Simulation summary

1. Sn$_3$N$_4$ (tin(IV) nitride) (P31c): PBEsol G$_H$ 43.96 GPa, polycrystalline Young's modulus (Hill) 117.3 GPa, elastic tensor component C$_{11}$ 179.1 GPa, elastic tensor component C$_{12}$ 90.69 GPa, elastic tensor component C$_{13}$ 84.81 GPa [expt.: Sn3N4 (γ, spinel, Fd-3m): shear modulus = 64 GPa (nanoindentation)]
2. VS (Cmcm), on the lattice of VSe: PBEsol calculated band gap 0.41 eV
3. perovskite SrTaNO$_2$ (I4/mcm), +3% biaxial strain in the (100) plane: HSE06+D3(BJ) calculated band gap 2.00 eV [expt.: unstrained SrTaNO2 (I4/mcm): optical gap = 2.1 eV (powder, diffuse reflectance onset)]
4. GaAl$_4$BN$_6$ (P3m1): PBE lattice constant a 3.070 Å, c 14.84 Å, ρ 3.735 g/cc, average nearest-neighbor distance 1.821 Å
5. HfSSe (R3m), +2.4% uniaxial strain along [1-100]: r²SCAN+D3(BJ) average Poisson strain -0.551 %
6. cubic barium titanium oxide, +3.6% shear strain between [001] and [110]: PBE calculated minimum direct band gap 1.711 eV [expt.: unstrained BaTiO3 (Pm-3m): band gap = 3.41 eV (thermal gap from high-temperature equilibrium conductivity (above 600 C), conductivity minimum vs PO2)]
7. α-CsPbI3 (Pm-3m): PBE0 calculated minimum direct band gap 2.690 eV
8. Sr$_2$FeNiO$_6$ (P4/mmm), +3.38% shear strain between [001] and [100]: MACE-MPA-0 (machine-learned potential) E$_{strain}$ 3.346 meV/atom, shearing stress (τ) 2.638 GPa
9. LuAl3O6 (R3), -0.8% uniaxial strain along [1-100]: HSEsol calculated minimum direct band gap 6.699 eV
10. δ2-molybdenum mononitride, +6.75% shear strain between [11-20] and [0001]: PBEsol electronic density of states near the Fermi level (within about 0.2 eV) 0.481 states/eV per atom, average Fermi velocity 6.593 10⁵ m/s, E$_{strain}$ 41.23 meV/atom, shearing stress (τ) 19.68 GPa
11. MoTa$_3$O$_8$ (Cm), at 6 GPa: r2SCAN electronic density of states near the Fermi level (within about 0.4 eV) 0.211 states/eV per atom
12. Mg$_3$FeSi$_2$O$_8$ (Pmc2$_1$): PBE+U atomic volume 10.9 Å3/atom
13. HgZn$_2$PBi (P4mm): PBE+D3(BJ) (remark: doubtful) electronic density of states near the Fermi level (within about 0.2 eV) 0.299 states/eV per atom
14. Cd3HgTe4 (P-43m), at 8 GPa: Stillinger-Weber (force field) atomic volume 29.1 Å3/atom
15. 1T-nickel ditelluride (P$\bar{3}$m1), -3% uniaxial strain along [0001], other dimensions held: PBE+D3(BJ) electronic density of states near the Fermi level (within about 0.2 eV) 0.505 states/eV per atom, average Fermi velocity 6.230 10⁵ m/s, E$_{strain}$ 6.454 meV/atom, σ$_{uniaxial}$ (tensile > 0) -3.144 GPa
16. Cu$_2$PdSn (Fm$\bar{3}$m): PET-OMat-S (machine-learned potential) atomic volume 15.1 Å3/atom
17. VReS2Te2 (P-6m2), +3% biaxial strain in the (0001) plane: LDA calculated band gap 0.00 eV
18. BN (boron nitride) (F$\bar{4}$3m), -1% biaxial strain in the (001) plane: CHGNet 0.3.0 (machine-learned potential) (remark: without LO-TO splitting) top zone-centre optical mode 798 cm-1 [expt.: unstrained BN (zinc blende (cubic), F-43m): highest zone-centre phonon = 1056 cm⁻¹ (Raman scattering)]
19. ScInAl2N4 (Pm), +1.5% biaxial strain in the (100) plane, other dimensions held: PBEsol E$_{strain}$ 6.899 meV/atom, mean biaxial stress (tension positive) 5.944 GPa
20. ScSb (Fm-3m), on the lattice of ScSe: PBE average nearest-neighbor distance 2.741 Å, average of the 6 shortest interatomic distances from the Sb site 2.741 Å
21. L10 NiFe (P4/mmm), +2% biaxial strain in the (001) plane, other dimensions held: PBEsol lowest optical-branch frequency at the BZ center (negative for an imaginary mode) 202.1 cm-1
22. wurtzite cadmium telluride (P6$_3$mc), -1% biaxial strain in the (0001) plane: Stillinger-Weber (force field) lowest optical-branch frequency at the BZ center (negative for an imaginary mode) 53.45 cm-1
23. GeSc$_2$Se$_2$Te$_2$ (I$\bar{4}$m2): HSEsol calculated band gap 0.69 eV
24. NiS (nickel monosulfide) (P6$_3$/mmc), on the lattice of NiSe: optB88-vdW electronic density of states near the Fermi level (within about 0.2 eV) 0.870 states/eV per atom, average Fermi velocity 2.972 10⁵ m/s, highest spin magnetic moment among all atomic sites 0.000 μB [expt.: unstrained NiS (P63/mmc): ordered moment = 1.66 μB (for Ni, 4.2 K, neutron powder diffraction)]
25. BiYO2Te (I4mm): PBE hole conductivity effective mass (directional harmonic mean) 0.368 mₑ
26. ordered Hf$_{0.5}$Zr$_{0.5}$O$_2$ (Pc): HSE06 calculated minimum direct band gap 5.913 eV
27. ZrGeO4 (P-421m): r2SCAN E$_{form}$ -2.71 eV/atom
28. BaCuSF (barium copper sulfur fluoride) (P4/nmm), on the lattice of BaCuSeF: PET-MAD-S 1.6 (machine-learned potential) (remark: without LO-TO splitting) top zone-centre optical mode 270 cm-1
29. alpha-silicon nitride, -1% biaxial strain in the (11-20) plane: PBEsol strain perpendicular to the (11$\bar{2}$0) plane 0.696 %
30. LiNbN$_2$ (R$\bar{3}$m): PBE0@PBE calculated band gap 2.61 eV
31. Ag$_3$SiP$_7$ (P2$_1$/m): PET-OMat-S (machine-learned potential) (remark: without LO-TO splitting) top zone-centre optical mode 459 cm-1
32. Mo$_6$AgPt (Pm$\bar{3}$): PET-OMAD-S (machine-learned potential) (remark: without LO-TO splitting) top zone-centre optical mode 231 cm-1